Calculated properties

Within HSE06+D3(BJ), C10F8 (P2_1/c, monoclinic) is found to have a calculated band gap of 4.07 eV.
shandite-type Ni3In2Se2 (-1% strain applied along the [1-100] axis) was studied in DFT (LDA), where its calculated band gap equals 0.00 eV.
KAu2P (I-42d, tetragonal) (+1.5% isotropic strain within the (001) plane) was studied in DFT (LDA), where its calculated band gap equals 0.97 eV.
Ru3CoAl4 (Cmmm, orthorhombic) was studied in DFT-PBEsol, where its calculated band gap equals 0.00 eV.
MgAl2TiO6 (P-3m1, trigonal) was studied in hybrid DFT (HSE06), where its calculated band gap equals 1.23 eV.
Within hybrid DFT (HSE06), HgZrF6 (P-31c, trigonal) is found to have a calculated band gap of 5.77 eV.
cubic CsPbBr3 (Pm-3m) was studied in HSE06@PBE, where its calculated band gap equals 1.95 eV.
P (Pa-3, cubic) was studied in HSE03, where its calculated band gap equals 2.20 eV. In the lab, P (A17, Cmce) shows a band gap of 0.3 eV.
Within M08-SO, HgCdSTe (R3m) is found to have a calculated band gap of 1.56 eV.
SrCa4MgSe6 (C2/m, monoclinic) was studied in DFT-PBEsol, where its calculated band gap equals 2.00 eV.
wurtzite LiBr (at a pressure of 4.5 GPa) was studied in GW (G0W0@PBE), where its calculated band gap equals 7.70 eV. As measured, LiBr (NaCl structure, Fm-3m) at ambient pressure has a band gap of 7.6 eV.
Hf3ZrS5Te3 (P3m1, trigonal) was studied in HSEsol, where its calculated band gap equals 0.00 eV.
Within TASK, SiCl4 (I-43m, cubic) (at a pressure of 0.5 GPa) is found to have a calculated band gap of 7.90 eV.
Cs2RuCl5Br (I4mm) was studied in hybrid DFT (HSE06) (remark: doubtful: the run may have ended in a false, metastable or unconverged electronic or spin state), where its calculated band gap equals 0.00 eV.
Nd2CuO4 (I4/mmm, tetragonal) (at a pressure of 6 GPa) was studied in PBEsol+SOC, where its calculated band gap equals 0.00 eV.
Within hybrid DFT (HSE06), Cs3NaTe4 (Immm, orthorhombic) (+0.8% strain applied along the [001] axis) is found to have a calculated band gap of 1.07 eV.
YAsO4 (P21/c) was studied in hybrid DFT (HSE06), where its calculated band gap equals 3.96 eV.
SrSnTi2O6 (R3, rhombohedral) (same cell size and shape as SrSnHf2O6) was studied in v2-sregTM, where its calculated band gap equals 1.66 eV.
Within DFT (r2SCAN), Hf3ZrBi2As2 (P3m1, trigonal) is found to have a calculated band gap of 0.00 eV.
AgSbSeS (R3m, rhombohedral) was studied in hybrid DFT (HSE06), where its calculated band gap equals 0.49 eV.
tetrataenite (FeNi) was studied in HSE03, where its calculated band gap equals 0.00 eV.
Bi4Te3S3 (Cm, monoclinic) was studied in HSE06+D3(BJ), where its calculated band gap equals 1.22 eV. Experimentally, Bi2Te1.5S1.5 (alloy, R-3m) has a band gap of 0.2 eV (ARPES at 10-80 K).
Within DFT (r2SCAN), CoFe3Ni4 (P4/mmm, tetragonal) (sheared by +4.5% between the [100] and [001] axes) is found to have a calculated band gap of 0.00 eV.
Within PBEsol+SOC, UAsSe (P4/nmm, tetragonal) is found to have a calculated band gap of 0.00 eV. In experiments on it, the band gap is 0 eV (PbFCl type, metallic, no gap).